First-principles data

2H-SnS2 [P-3m1]; revPBE (remark: it relaxed far from the starting structure); theoretical smallest valence-to-conduction band separation at the same k-point: 1.83 eV [expt.: smallest direct gap = 2.88 eV (CdI2 type (C6), direct transition, optical absorption)]
CsCl-type cesium iodide; vdW-DF2; C33: 23.9 GPa; C44: 6.0 GPa; C66: 6.0 GPa [expt.: C44 = 6.31 GPa]
huntite-type YAB; revPBE+D3; volume per atom: 9.1 Å3/atom [expt.: volume = 9.03 Å³/atom (diffraction)]
strontianite (strontium carbonate); BEEF-vdW; volume per atom: 13.7 Å3/atom [expt.: volume = 12.84 Å³/atom (diffraction)]